Formula & Symmetry & Case & observed & Theory & Remark & Result \\
\hline
GeSi3(1 0 0) slab & Pmn21 & 7.8 Å layer with hydrogen surface passivation & - & HSE06@PBE & - & ionization energy 5.19 eV \\
InGa3Sb3As & Amm2 & - & - & DFT (r2SCAN) & - & lattice constant a 4.333 Å; lattice constant b 8.683 Å; lattice constant c 12.30 Å; density 5.483 g/cm³; mean distance to the nearest neighbour 2.620 Å; mean distance from In to its 4 nearest neighbours 2.741 Å \\
GeTe & - & sheet & - & revPBE & - & ionization energy 4.11 eV \\
VWCN & R3m & (11-20) surface, 6.1 Å film & - & DFT-PBE & - & theoretical band gap 0.00 eV \\
ThO2 & Pnma & - & ThO2 (fluorite, Fm-3m): band gap 6.0 eV & hybrid DFT (HSE06) & - & theoretical widest gap near the Fermi level 5.071 eV; theoretical gap between filled and empty levels 5.071 eV \\
Ni2PdSb4 & C2/m & - & - & DFT (r2SCAN) & - & density of states within about 0.4 eV of the Fermi level 0.494 states/eV per atom \\
HfZrN2 & P4/mmm & - & - & DFT-PBE & - & elastic Debye temperature 557.8 K \\
Sn2Pb3Se4Te & I4mm & neutral antisite tellurium on the lead sublattice (next to 2 Se and 4 Te), 30 atoms per supercell, pure elements as reference & - & SevenNet-l3i5 (machine-learned potential) & - & defect formation energy 1.03 eV \\
WMn2B4(0 1 0) slab & Immm & 6.2 Å slab & - & DFT-PBE & - & mean distance to the nearest neighbour 1.946 Å; distance between the film's outermost nuclei 4.738 Å; shortest distance between two atoms 1.754 Å \\
GaPSe4(1 0 0) slab & I-4 & 6.0 Å slab & - & DFT-PBE & - & mean distance to the nearest neighbour 2.244 Å; distance between the film's outermost nuclei 5.815 Å; shortest distance between two atoms 2.089 Å \\
Li9Ge4 & P63/mmc & - & - & PBE+D3(BJ) & doubtful: it includes the strain energy of another functional's geometry & energy of formation -0.41 eV/atom \\
Pb6SSe5 & P2/m & - & - & DFT-PBE & - & lattice constant a 7.577 Å; lattice constant b 4.372 Å; lattice constant c 10.71 Å; β of the conventional cell 90.06 ° \\
HfZrGe2O8 & I-4 & - & - & HSE06+D3(BJ) & - & theoretical band gap 5.91 eV \\
CdI2-type SnSe2 & - & sheet, 1-layer & SnSe2 (P-3m1): band gap 1.03 eV (n-type) & PBE0@PBE & - & theoretical band gap 2.08 eV \\
InPbI3 & Cmcm & - & - & PET-OMAD-S (machine-learned potential) & - & volume 39.1 Å³/atom \\
GeSb2Se2Te2 & Cm & - & - & r2SCAN+rVV10 & doubtful: the gap is so narrow that the bands may be inverted & hole mass (harmonic mean over directions) 0.212 m_e \\